Computed values

zinc-blende GaAs in F-43m
functional: PET-OMat (a learned potential that was trained on PBE), at its own relaxed structure and not DFT's
formation energy: -0.33 eV/atom
measured: formation enthalpy -71 kJ/mol (298 K)

AlB2-type B₂Sc in P6/mmm, no. 191
functional: r2SCAN meta-GGA
formation energy: -0.90 eV/atom
measured: formation enthalpy -1.06 eV/atom (298 K, solute-solvent drop calorimetry)